DFT results

| Compound | Space group | Functional | Formation energy from the elements [eV/atom] | experimental value |
|---|---|---|---|---|
| Sc8VSi7O28 | Cm | r2SCAN0 | -3.50 | - |
| CoTi7(CO3)16 | P-1 | r²SCAN | -1.86 | - |
| Rb16K7Rh8SnCl48 | Cm | HSEsol | -1.62 | - |
| ternary skutterudite Ge3Ir2S3 | R-3 | r2SCAN+rVV10 | -0.59 | - |
| Li3SbS4 (lithium thioantimonate) | Pmn21 | r2SCAN+rVV10 | -0.99 | - |
| MgFe7Co24 | Pm-3m | r²SCAN | 0.02 | - |
| Ca2CdAs2 | Cmc21 | HSE06+D3 | -1.10 | - |
| CdTi2O5 | Cmcm | r²SCAN | -2.80 | - |
| SrTbF5 | P21/c | r²SCAN | -4.35 | - |
| PrRh2P2 | P4/nmm | r²SCAN | -1.20 | - |
| CoZr7O16 | P1 | r²SCAN | -3.34 | - |
| VIr2 | P-3m1 | r²SCAN | -0.14 | - |
| IrSb3 (iridium triantimonide) | Im-3 | r2SCAN+rVV10 | -0.39 | formation enthalpy = -182 kJ/mol (powder, high-temperature direct synthesis calorimetry) |
| Pt2In3 | P-3m1 | r2SCAN+rVV10 | -0.59 | - |
| titania-II | - | HSE06 | -3.18 | TiO2 (phase not stated): formation enthalpy = -944.7 kJ/mol (298 K) |
| LiZnAsO4 | I-4 | r2SCAN+rVV10 | -1.76 | - |